Calculated properties

HSE gives wurtzite ZnO (P63mc) an atomic volume of 11.9 A^3/atom. Measurements on it find a volume of 11.90 Å³/atom (293 K, diffraction).

SevenNet-0 (machine-learned potential) predicts that the (10-10) facet of Zr6CO2 (P-31m, no. 162) (9.7 Å thick layer) has a specific surface energy of 0.88 J m⁻².

GGA-PBEsol gives W6PCl17 (Imm2, no. 44) (remark: doubtful: a missing or small moment may come from starting with too little spin, or none) a calculated largest eigenvalue gap in the neighborhood of the Fermi level of 0.312 eV and a calculated gap between the highest occupied and lowest unoccupied levels of 0.000 eV.

PET-OMat-S (machine-learned potential) predicts that a neutral vacancy on the In sublattice (next to 3 Ca and 6 Mg) in CaMgIn (P31m, no. 157) (relative to the pure elements, supercell of 27 atoms) has a defect formation energy of 1.29 eV.

HISS predicts that the (0 0 1) facet of IrBi2 (C2/m, no. 12) (11.4 Å thick layer) has a calculated band gap E_g of 0.00 eV. In experiments on bulk IrBi2 (phase not stated), the band gap is 0 eV (a metal, no gap).

HSE predicts that Al3BP2As2 (Pmm2) has a calculated largest eigenvalue gap in the neighborhood of the Fermi level of 1.418 eV and a calculated gap between the highest occupied and lowest unoccupied levels of 1.418 eV.

r²SCAN gives Hg substituting for Ga (site 1 of 3) in Sr2NiZn3Ga4 (C222) (1 in 12) a ΔE_sub of 0.29 eV.

HSE predicts that a (010) surface slab of Ga2PSb (thickness ≈ 7 Å, indexed as {11-20} in the underlying hexagonal cell, B substituted for the outermost Ga) (remark: doubtful: this k-mesh is coarse for a metal) has a WF of 5.16 eV.

GGA-PBEsol predicts that hexagonal Sb2Te (P-3m1, no. 164) has a DOS near E_F (about ±0.4 eV) of 0.161 states/eV per atom.

r²SCAN gives the neutral In self-interstitial in In3GaP4 (I-42m, no. 121) (relative to the pure elements, supercell of 32 atoms) a defect formation energy of 3.89 eV.

r²SCAN predicts that La3Pt4Zn2Cd2 (Imm2, no. 44) has a density of 10.72 g/cm^3, an average nearest-neighbor distance of 2.767 Å, a unit-cell edge length a of 4.139 Å, a unit cell dimension b of 14.70 Å, a c lattice constant of 7.904 Å and an average bond length from Zn to its 10 closest atoms of 3.011 Å.

r2SCAN+rVV10 predicts that MoInO4 (Cmmm, no. 65) has a reciprocal of the direction-averaged inverse hole effective mass of 1.432 m0 and a maximum site-projected spin moment of 0.622 μB.

r²SCAN gives Y3Pd2Ga (P4/mmm, no. 123) a compression modulus of 85 GPa.

GGA-PBEsol predicts that a Ge substitutional on Al in In5Al (Fmmm, no. 69) (1 in every 4 substituted) has a DOS near E_F (about ±0.4 eV) of 0.438 states/eV per atom.

r²SCAN predicts that the (1 1 0) facet of ScZrRuFe (F-43m, no. 216) (4.5 Å thick layer) has a net magnetic moment μ of 0.49 μ_B/atom.

GGA-PBEsol predicts that the neutral C interstitial in Fe3CoSi4 (R3, no. 146) (cell size N_atoms = 32) has a DOS near E_F (about ±0.4 eV) of 0.607 states/eV per atom, a spin polarization around the Fermi energy of -15.17 %, a M_tot per cell of 7.897 μB and a maximum site-projected spin moment of 0.615 μB.

r2SCAN+D3(BJ)+SOC gives the (1 0 0) facet of BaCaSb (P4/nmm, no. 129) (4.9 Å thick layer) a specific surface energy of 0.47 J m⁻².

GGA-PBEsol gives a Si substitutional on Al (site 6 of 6) in Al6P3As2Sb (Pm, no. 6) (1 in every 12 substituted) a calculated largest eigenvalue gap in the neighborhood of the Fermi level of 0.491 eV and a calculated gap between the highest occupied and lowest unoccupied levels of 0.000 eV.

r²SCAN predicts that the (10-10) facet of Ca3Mg3In2Ga (P-62m, no. 189) (13.7 Å thick layer) has an average nearest-neighbor distance of 3.009 Å, an extent of the slab's atomic coordinates along the surface normal of 12.32 Å and a closest atom–atom distance of 2.810 Å.

BEEF-vdW predicts that Ti2TaGe2 (P4/mbm, no. 127) has an atomic volume of 16.2 A^3/atom.

r²SCAN gives the (0001) surface of Co (P6/mmm) (11.2 Å film) a DOS near E_F (about ±0.2 eV) of 0.691 states/eV per atom, a spin polarization around the Fermi energy of -57.40 %, a maximum site-projected spin moment of 2.015 μB and a μ_orb of the most magnetic element of 0.072 μB.

LDA gives a neutral O vacancy (site 1 of 2) in CaBi2O6 (P42/mnm) (36-atom cell, from the pure elements) (remark: doubtful: it includes the strain energy of another functional's geometry) a defect formation energy of 1.29 eV.

HSE12 predicts that the (1 0 0) facet of Ag2Zn8Ga (C2/m, no. 12) (13.4 Å thick layer) has a calculated band gap E_g of 0.00 eV.

MACE-MPA-0 (machine-learned potential) predicts that a Lu substitutional on Hf in tetragonal perovskite SrHfO3 (1 in every 6 substituted) has a ΔE_sub of 1.99 eV.

HSE gives a 2D sheet of MnSnS4 (P2/m, no. 10) (1-layer slab) an E_vac − E_VBM of 6.84 eV.

MS-PBEl gives a (11-20) surface slab of Sr2LaTe3 (≈9-Å-thick layer, film plane {110} in the underlying cubic frame) a calculated band gap E_g of 0.00 eV.

r²SCAN gives Cd substituting for Al (next to 8 Al, 2 Sc and 2 Ti) in ScTiAl6 (P4/mmm) (1 in 24) a DOS near E_F (about ±0.4 eV) of 0.368 states/eV per atom.

r²SCAN gives LaIr2SnSb (Cmme) a unit-cell edge length a of 6.267 Å, a unit cell dimension b of 6.272 Å and a c lattice constant of 11.04 Å.

GGA-PBEsol gives a (11-20) film of Cs3Rb3Bi2 (about 10 Å thick, with Na for the outermost Cs) a calculated band gap E_g of 0.00 eV.

PET-OMAD-S (machine-learned potential) predicts that the neutral C interstitial in Zr2Ru3In (P4/mmm, no. 123) (relative to the pure elements, supercell of 24 atoms) has a defect formation energy of 1.07 eV.

LDA predicts that a neutral vacancy on the Zr sublattice in ZrPd4Zn5 (P4/mmm, no. 123) (relative to the pure elements, supercell of 40 atoms) (remark: doubtful: it includes the strain energy of another functional's geometry) has a defect formation energy of 3.04 eV.

r²SCAN predicts that the (0 0 1) facet of BaMgS2 (Pnma, no. 62) (13.8 Å thick layer) (remark: doubtful: the cell's symmetry or starting geometry may have kept it from a lower structure) has a specific surface energy of 0.66 J m⁻².